{"formula": "cubic Rb2LiIrO6", "sg": "Fm-3m", "xc": "SCAN0", "theoretical direct band gap [eV]": 1.933, "median optical transition energy E_med [eV]": 3.571}
{"formula": "hexagonal MgMoN2", "sg": "P63/mmc", "case": "+3% biaxial strain in the (0001) plane", "xc": "WC", "theoretical direct band gap [eV]": 1.488}
{"formula": "rhombohedral Ca2HgZnS4", "sg": "R3m", "xc": "DFT-HSE06", "theoretical direct band gap [eV]": 1.993}
{"formula": "rhombohedral Sc2YGaN4", "sg": "R3m", "xc": "DFT-PBEsol", "theoretical direct band gap [eV]": 1.399}
{"formula": "rhombohedral Zr3S2Se4", "sg": "R3", "case": "at 0.5 GPa", "xc": "HSE06+D3", "theoretical direct band gap [eV]": 1.825}
{"formula": "HP3-silicon(IV) sulfide", "case": "+0.8% biaxial strain in the (100) plane", "xc": "DFT-HSE06", "theoretical direct band gap [eV]": 4.406}
{"formula": "triclinic InBiTa2O8", "sg": "P-1", "xc": "RS-DDH+SOC", "theoretical direct band gap [eV]": 4.667}
{"formula": "monoclinic CsC2O2", "sg": "C2/m", "xc": "DD-RSH-CAM", "theoretical direct band gap [eV]": 6.325}
{"formula": "tetragonal InGa4P5", "sg": "I-4m2", "xc": "GW (G0W0 from HSE06)", "theoretical direct band gap [eV]": 2.312}
{"formula": "orthorhombic LaCuSnS3", "sg": "Ama2", "case": "on the lattice of YCuSnS3", "xc": "DFT-HSE06", "remark": "doubtful: a control may not isolate what it is meant to, or may not be quite as described", "theoretical direct band gap [eV]": 2.066}
{"formula": "tetragonal BZO", "sg": "I4/mcm", "case": "+4.5% shear strain between [110] and [001]", "measured": "unstrained BaZrO3 (cubic perovskite, Pm-3m): smallest direct gap 5.3 eV (Gamma-Gamma)", "xc": "DFT-HSE06", "theoretical direct band gap [eV]": 4.551}
{"formula": "In3PAs2", "sg": "P63mc", "measured": "In3PAs2 (alloy, F-43m): band gap 0.7 eV (0 K, transmission edge and photoluminescence)", "xc": "DFT-HSE06", "theoretical direct band gap [eV]": 0.689}
{"formula": "C5H3ClN2O2", "sg": "P1", "xc": "DFT (LDA)", "theoretical direct band gap [eV]": 2.423}
{"formula": "monoclinic CsInS2", "sg": "C2/c", "case": "on the lattice of CsGaS2", "xc": "evGW@r2SCAN", "theoretical direct band gap [eV]": 4.774}
{"formula": "rhombohedral Mg2SSe", "sg": "R-3m", "case": "at 10 GPa", "xc": "DFT-r2SCAN", "theoretical direct band gap [eV]": 3.741}
{"formula": "orthorhombic Sn2STe", "sg": "Pmn21", "xc": "rVV10", "theoretical direct band gap [eV]": 0.733}